DFT results

1. NaRhSe2 (No. 166), neutral selenium-on-rhodium antisite, 28-atom simulation cell: HSE06 calculated maximum gap around the Fermi energy 1.326 eV, calculated energy of the lowest unoccupied state relative to the highest occupied state 0.000 eV
2. zinc-blende InP: HSE06 calculated maximum gap around the Fermi energy 1.383 eV, calculated energy of the lowest unoccupied state relative to the highest occupied state 1.383 eV [observed: band gap = 1.35 eV (cubic (-43m))]
3. orthorhombic PbO: PBEsol calculated maximum gap around the Fermi energy 1.723 eV, calculated energy of the lowest unoccupied state relative to the highest occupied state 1.723 eV [observed: band gap = 2.8 eV (massicot)]
4. CuSiO3 (No. 51), phosphorus substituting for oxygen (2-fold site), 1 out of 18: r²SCAN+D3(BJ) (remark: not the ground state) calculated maximum gap around the Fermi energy 1.639 eV, calculated energy of the lowest unoccupied state relative to the highest occupied state 0.484 eV [observed: undoped CuSiO3 (dehydrated dioptase, R-3): band gap = 3.52 eV (powder, 300 K, UV-VIS reflectance)]
5. Ba2MnTe3 (No. 62): HSE06 (remark: not the ground state) calculated maximum gap around the Fermi energy 1.857 eV, calculated energy of the lowest unoccupied state relative to the highest occupied state 1.857 eV, max. atomic spin moment ms 4.594 μ_B
6. NiO2, fluorine substituting for oxygen in a sheet, 1 out of 24: AM05 calculated maximum gap around the Fermi energy 0.756 eV, calculated energy of the lowest unoccupied state relative to the highest occupied state 0.200 eV
7. CuHg2AlSe4 (No. 82), cadmium substituting for mercury (site 1 of 2), 1 out of 8: HSE06 calculated maximum gap around the Fermi energy 0.941 eV, calculated energy of the lowest unoccupied state relative to the highest occupied state 0.941 eV
8. α-Ge3N4, beryllium substituting for germanium (site 2 of 2), 1 out of 12: HSE06 (remark: doubtful: the moment doesn't fit the electron count, so bands are partly filled on this k-mesh) calculated maximum gap around the Fermi energy 2.457 eV, calculated energy of the lowest unoccupied state relative to the highest occupied state 0.000 eV, net spin magnetisation per cell 1 μ_B, max. atomic spin moment ms 0.565 μ_B